MgSb2Se4 in R-3m, #166; DFT-HSE06; calculated band gap E_g: 0.76 eV
Sc2MnH6 in Fm-3m, #225; DFT-r2SCAN; formation energy from the elements: -0.53 eV atom⁻¹
pyrite-type SnN2; DFT-r2SCAN; G: 158 GPa; Young's modulus of elasticity: 379 GPa
Y3Ga5O12 in Ia-3d, gap: G0W0; G0W0@r²SCAN; calculated G0W0 direct quasiparticle gap: 6.05 eV
ZrCu4Ag in F-43m, #216; linear response in PBEsol; electron-phonon coupling parameter λ_el-ph: 0.48
Ti2Cu3(100) in P4/nmm, #129; r²SCAN+rVV10; work function: 3.96 eV
Sc5SiS4 in I4/m, #87; DFT-r2SCAN; net spin moment: 0.00 μB per atom
MgB4 in Pnma, temperature: 300; Boltzmann equation in PET-MAD, on a structure that the potential relaxed and DFT didn't; average lattice thermal conductivity at 300 K from the Boltzmann transport equation with a machine-learned potential: 11.42 W/(m·K); largest eigenvalue of the κ_l tensor at 300 K (MLIP + BTE): 13.30 W/(m·K); MLIP-BTE phonon thermal conductivity at 300 K, minimised over all directions: 9.22 W/(m·K); κ_L,max/κ_L,min at 300 K (MLIP, BTE): 1.44; average lattice thermal conductivity without isotope scattering at 300 K from the Boltzmann transport equation with a machine-learned interatomic potential: 12.42 W/(m·K); mode-averaged relative phonon linewidth ⟨Γ/ω⟩ (MLFF + BTE, 300 K): 1.28 %
MgHfO3 in R-3; DFT-r2SCAN; net spin moment: 0.00 μB per atom
Mg2HgZnSe4 in I-42m, #121; r²SCAN+rVV10; calculated E_g (direct): 1.61 eV
Sn2O3 in P21/c, #14, bands: hse06, direction: fastest, kelvin: 300, field: 300, length: 50; ensemble Monte Carlo (on r²SCAN's valleys corrected by HSE06); electron peak velocity v_peak: 1.46 10⁷ cm/s; applied field needed to bring electrons to 90% of their highest drift velocity: 270 kV/cm; electron drift velocity under an applied field of 300 kV/cm: 1.36 10⁷ cm/s; average energy per electron in an electric field of 300 kV/cm: 0.123 eV; mean electron velocity over the first 50 nm of travel (E = 300 kV/cm): 1.35 10⁷ cm/s; electron mobility parallel to the electric field (Monte Carlo): 150 cm2/V·s
ScCoNiSi3 in I4/mmm, #139; DFT-r2SCAN; bulk modulus B_0: 157 GPa
Cu2TiSe3 in C2/m, #12; DFT-HSE06; calculated E_g (direct): 1.19 eV; calculated SOC-corrected band gap: 0.94 eV; ρ: 5.79 g/cm3; energy relative to competing phases: 22 meV per atom
CuScAs2O7 in C2, #5; DFT-r2SCAN; bulk modulus B_0: 115 GPa
weberite-type La3TaO7; r²SCAN with the gap of HSE06, with independent particles; max. principal optical refractive index extrapolated to zero photon energy: 2.06; effective single-oscillator energy: 9.3 eV
CaCdZn2S4 in I-42m; DFT-r2SCAN; net spin moment: 0.00 μB per atom
Ca(N3)2 in Fddd, #70; r²SCAN with independent particles and HSE06's gap, at 589 nm; birefringence Δn at 589 nm for a photon energy below the direct gap: 0.738; refractive index at 589 nm (for photon energies below the direct gap): 1.98
K5Au4Cd4 in I4/m, #87; DFT-r2SCAN; net spin moment: 0.00 μB per atom
L12 YPd3 in Pm-3m; DFT-r2SCAN; formation energy from the elements: -0.88 eV atom⁻¹; vs measured: formation enthalpy -316 kJ/mol (direct synthesis calorimetry)
SnV6O12 in R-3, #148; r²SCAN, with independent particles; imaginary refractive index k of the film at 193 nm: 1.53; index of refraction of the film at 193 nm: 2.52
GaZr4N3 in P63/mmc, #194; r²SCAN, with independent particles; imaginary refractive index k of the film at 365 nm: 2.11; index of refraction of the film at 365 nm: 1.49
Ba5Bi2O2(10-1) in Cc, #9; DFT-r2SCAN (remark: perhaps lowered by a distortion); surface formation energy: 0.50 J/m²
In11S16 in P-4m2, #115; DFT-r2SCAN; ρ: 4.54 g/cm3; energy relative to competing phases: 18 meV per atom; cohesive energy E_c: 3.46 eV atom⁻¹; Fermi-level density of states: 0.14 per eV per atom
ScNb2C3 in Pnma, #62; DFT-r2SCAN; formation energy from the elements: -0.74 eV atom⁻¹